According to AM05, Sr2HfS4 (I4/mmm) has a volume of 25.4 Å³/atom.
Measurements on Fe3Pt (Pm-3m) find a volume of 12.97 Å³/atom (diffraction). According to TM, L12 Fe3Pt (Pm-3m) has a volume of 12.6 Å³/atom.